Simulation summary

Q: What does PBEsol give for Ac2SeH4 (space group R-3m)?
A: The volume is 17 Å³/atom.

Q: What does r²SCAN give for CoPdNi4 (space group C2/m)?
A: The energy of formation is 0.0 eV/atom.

Q: What does HSE06+BSE give for Kr (space group Fm-3m) (at 6 GPa)?
A: The extinction coefficient at 193 nm is 0.000.

Q: What does r²SCAN give for rock-salt SnP?
A: The volume is 21 Å³/atom.

Q: What does PET-OMat-S (machine-learned potential) give for Mn2B3 (space group P63/mmc)?
A: The lowest optical phonon at the zone centre (negative if imaginary) is 167.7 cm⁻¹.

Q: What does LDA give for In5AlAs4Sb2 (space group P3m1)?
A: The volume is 29 Å³/atom.

Q: What does M06-SX give for CsVCl3 (space group P63/mmc) (biaxially strained by +1.5% in the (0001) plane) (remark: doubtful: the run may have ended in a false, metastable or unconverged electronic or spin state)?
A: The theoretical band gap is 0.0 eV.

Q: What does r²SCAN give for α-AgSbS2 (space group C2/c) (biaxially strained by +2.4% in the (100) plane)?
A: The longest distance from S to its first shell of neighbours is 2.638 Å and the strain normal to the (100) plane is -2.094 %.

Task: estimate the MS-B86bl result for PuRh3 (space group Pm-3m) (+2% biaxial strain in the (110) plane).
Answer: volume 16 Å³/atom
Measurements on unstrained PuRh3 (Pm-3m) find a volume of 16.51 Å³/atom (diffraction).

Q: What does PBEsol give for Hf2CoCu3Al2 (space group P3m1) (+1.6% uniaxial strain along [11-20])?
A: The volume is 15 Å³/atom.

Task: estimate the HSE06 result for YRu (space group P63/mmc).
Answer: energy of formation -0.4 eV/atom

Task: estimate the MACE-MPA-0 (machine-learned potential) result for Zr4PdPtNi2Si4 (space group Pm).
Answer: volume 18 Å³/atom

Task: estimate the r²SCAN result for KScBi2O6 (space group R3) (remark: without LO-TO splitting).
Answer: top optical phonon 579 cm-1

Q: What does MACE-MPA-0 (machine-learned potential) give for Tl2CdSiS4 (space group I-42m) (with the lattice vectors of Tl2CdGeS4)?
A: The bulk modulus is 26 GPa.

Task: estimate the PBEsol+SOC result for MnGa2 (space group I4/mmm).
Answer: density of states within about 0.2 eV of the Fermi level 0.482 states/eV per atom, largest spin moment on one atom 1.005 μB and largest orbital moment on one atom, in size 0.020 μB

Task: estimate the r²SCAN result for Na2ZnBr4 (space group Cmmm).
Answer: mean electron mass 0.41 m_e

Task: estimate the PET-OMat-S (machine-learned potential) result for AgAuNiSn (space group P3m1).
Answer: volume 18 Å³/atom

Q: What does PBEsol give for Ga3BP4 (space group I-42m) (3 GPa)?
A: The hole mass (harmonic mean over directions) is 0.255 m_e.

Task: estimate the MGGAC result for MgPb4S2Se3 (space group R3m).
Answer: mean electron mass 1.05 m_e

Q: What does HSE06 give for NpPt2Ge2 (space group I4/mmm) (remark: not the ground state; doubtful: it relaxed to a cell whose proportions differ from the given one's by over 8%)?
A: The density of states within about 0.2 eV of the Fermi level is 0.482 states/eV per atom, the spin polarisation near the Fermi level is -7.16 % and the largest spin moment on one atom is 3.933 μB.

Task: estimate the HSE06 result for AgAlS2 (space group Pna21) (uniaxial ε_[001] = +3%, ε⊥ = 0).
Answer: mean distance to the nearest neighbour 2.348 Å, shortest distance from Ag to its first shell of neighbours 2.592 Å and longest distance from Ag to its first shell of neighbours 2.639 Å

Q: What does HSE06 give for LaYAl2 (space group Fm-3m) (remark: doubtful: it includes the strain energy of another functional's geometry)?
A: The energy relative to the P4/mmm structure is 9.08 meV/atom.

Task: estimate the HSE06+D3 result for SbCl5 (space group P63/mmc) (1.5 GPa).
Answer: change in volume -13.23 %

Task: estimate the HSE06 result for Al2InAs3 (space group Cmc21) (+1.5% [001] uniaxial strain).
Answer: theoretical smallest direct gap 1.849 eV, energy relative to the unstrained cell 2.226 meV/atom and uniaxial stress, positive in tension 1.933 GPa

Task: estimate the LDA result for Sc3Co2Al4 (space group P-6) (AFM, alternating (0001) planes).
Answer: density of states within about 0.2 eV of the Fermi level 0.726 states/eV per atom, spin polarisation near the Fermi level -7.65 % and largest spin moment on one atom 0.334 μB

Task: estimate the SevenNet-0 (machine-learned potential) result for tetragonal SrCuO2.
Answer: energy of formation -1.7 eV/atom

Task: estimate the SCAN+rVV10 result for Mg4RhNi2Ag (space group R-3m).
Answer: density of states within about 0.2 eV of the Fermi level 0.504 states/eV per atom

Task: estimate the PET-OMat-S (machine-learned potential) result for WZr3S4Se2Te2 (space group P3m1) (remark: doubtful: it includes the strain energy of another functional's geometry).
Answer: energy of formation -0.9 eV/atom

Q: What does PBEsol+DMFT give for NiTlSe (space group C2/m)?
A: The largest lasting moment of a d shell in the paramagnet is 0.099 μB, the largest instantaneous moment of a d shell is 0.997 μB and the mass enhancement of the quasiparticles is 1.271.

Task: estimate the HSE06@PBE result for Tl2SnCl6 (space group Fm-3m) (+1.5% biaxial strain in the (001) plane, other dimensions held).
Answer: theoretical band gap 3.5 eV

Q: What does r²SCAN give for Mo2CrMn (space group Fm-3m)?
A: The volume is 13 Å³/atom.

Q: What does rev-vdW-DF2 give for Mo2VSe4Te2 (space group P3m1)?
A: The lattice constant a is 3.369 Å, the lattice constant c is 20.62 Å, the density is 6.665 g/cm³ and the mean distance to the nearest neighbour is 2.592 Å.